| Formula | Space group | Case | Theory | Remark | V/N [Å3/atom] | experiment |
|---|---|---|---|---|---|---|
| Fe2Mn3Pt2Ni | Pmm2 | - | DFT-PBEsol | - | 12 | - |
| Pb3STe2 | Immm | -1.5% (010) biaxial strain | DFT (r2SCAN) | - | 31 | - |
| PbCdSe2 | P3m1 | under 2 GPa pressure | DFT-PBEsol | - | 31 | - |
| Pb2ZrO2Se2 | I4/mmm | ε_[110] = +2%, uniaxial | DFT (r2SCAN) | - | 21 | - |
| Ni2Co3Ga | Cmmm | - | DFT-PBEsol | - | 11 | - |
| Pb2FeNbO6 | Fm-3m | ε_[110] = +1.6%, uniaxial | DFT (r2SCAN) | not the ground state | 13 | - |
| TaCo | R-3m | - | DFT (r2SCAN) | - | 15 | - |
| Sc3As2Se | C2/m | Immm atomic arrangement | DFT (r2SCAN) | - | 21 | - |
| Ba5Se4Te | I4/m | - | PET-OMAD-S+D3(BJ) (machine-learned potential) | - | 35 | - |
| Nb6FeBi2 | P-62m | - | r2SCAN-L | - | 19 | - |
| Ni7Ge | P-6m2 | +2.4% biaxial strain in the (0001) plane | rVV10 | - | 12 | - |
| Cd2Hg3ZnS6 | Cm | - | DFT-PBEsol | - | 24 | - |
| BaCaCu8P4 | C2/m | +0.75% (100) biaxial strain | DFT-PBEsol | - | 16 | - |
| Ba4Mg4AsP3O2 | Amm2 | - | hybrid DFT (HSE06) | - | 23 | - |
| orthorhombic antiperovskite Sr3SiO | - | -2.4% (001) biaxial strain | DFT-PBEsol | - | 24 | unstrained Sr3SiO (Pnma): volume 25.54 Å³/atom (diffraction) |
| InGaSbAs | Pm | - | DFT-PBEsol | - | 28 | - |
| Mg4La4N4SO3 | Cm | - | hybrid DFT (HSE06) | - | 17 | - |
| Ba2YNbO6 | Fm-3m | - | DFT (r2SCAN) | - | 15 | volume 14.99 Å³/atom (diffraction) |
| GeBi2Te4 | R-3m | +1% biaxial strain in the (10-10) plane | r2SCAN+rVV10 | - | 33 | unstrained GeBi2Te4 (R-3m): volume 29.61 Å³/atom (diffraction) |
| BaCa3O4 | Cmmm | under 1.5 GPa pressure | DFT (r2SCAN) | - | 16 | - |
| HfWCSi | R3m | under 10 GPa pressure | PET-OMAD-S (machine-learned potential) | doubtful: it relaxed to a cell whose proportions differ from the given one's by over 8% | 13 | - |
| Zr2Si | Pnma | +2.4% (001) biaxial strain | DFT (r2SCAN) | - | 20 | unstrained Zr2Si (I4/mcm): volume 19.39 Å³/atom (diffraction) |
| S | I4/mmm | under 2 GPa pressure | HSE06+D3(BJ) | - | 20 | S (Fddd) at ambient pressure: volume 25.52 Å³/atom (diffraction) |
| Ca3Lu3As2PS3 | Cm | - | r2SCAN+D3(BJ) | - | 23 | - |